With DFT-HSE06, we obtain for LiTa3O8 [C2/c] a volume of 11.5 Å³/atom. Experimentally, it has a volume of 11.41 Å³/atom (diffraction).
With DFT-r2SCAN, we obtain for TaNbN2 [P-6m2] a volume of 10.8 Å³/atom.
Calculations on KCuMgSiS4 [Pc] with DFT-r2SCAN yield a volume of 22.0 Å³/atom.
Calculations on Mg5Cu12Al12 [I-43m] with DFT-r2SCAN yield a volume of 14.2 Å³/atom.
Calculations on FeNi5 [Cmmm] with DFT-r2SCAN yield a volume of 10.7 Å³/atom.
Calculations on Na5SrNbP4 [Cmc2_1] with DFT-HSE06 yield a volume of 25.1 Å³/atom.
Calculations on V2Mo3O14 [Pmn2_1] with r2SCAN+U yield a volume of 13.6 Å³/atom.
With r2SCAN+rVV10, we obtain for Rb7Na3Er4(IO3)F21 [R3m] a volume of 16.9 Å³/atom.
With DFT (LDA), we obtain for Th2AsI2 [R-3m] a volume of 31.9 Å³/atom.
Calculations on Ca2CdBi2 [Pm] with r2SCAN+rVV10 yield a volume of 30.7 Å³/atom.
Calculations on AgCuGa2Te2Se2 [C2] with r2SCAN+rVV10 yield a volume of 25.6 Å³/atom.
Calculations on Ir4Ge3Sb6Te3 [R-3] with DFT-r2SCAN yield a volume of 24.2 Å³/atom.
Calculations on Ba2Si3Te2O12 [Fdd2] with DFT-r2SCAN yield a volume of 14.8 Å³/atom.
With DFT-r2SCAN, we obtain for TiTa4Fe6Sb5 [R3m] a volume of 16.4 Å³/atom.
Calculations on Ti2Pd2In [P4/mbm] with DFT-r2SCAN yield a volume of 16.9 Å³/atom.
With r2SCAN+rVV10, we obtain for NaBi3S5 [C2/m] a volume of 25.0 Å³/atom.
Calculations on ZrBi3N [P2/m] with DFT-r2SCAN yield a volume of 26.4 Å³/atom.
With DFT-HSE06, we obtain for Cs4HgGa12Sb6P4 [I-43m] a volume of 25.6 Å³/atom.
Calculations on NdRhSe [P6_3/mmc] with DFT-r2SCAN yield a volume of 20.8 Å³/atom.
With r2SCANh, we obtain for Bi2Ti3O9 [P2_1] a volume of 12.2 Å³/atom.
Calculations on Mg3CoO4 [R-3m] with r2SCAN+U yield a volume of 9.4 Å³/atom.
Calculations on LiZnSi3N5 [P2_1] with DFT-HSE06 yield a volume of 9.9 Å³/atom.
With rev-vdW-DF2, we obtain for rhombohedral Bi2Te3 [R-3m] a volume of 34.9 Å³/atom. Experimentally, it has a volume of 33.87 Å³/atom (diffraction).
Calculations on BaPb14Ti16SnO48 [P4mm] with DFT-r2SCAN yield a volume of 13.3 Å³/atom.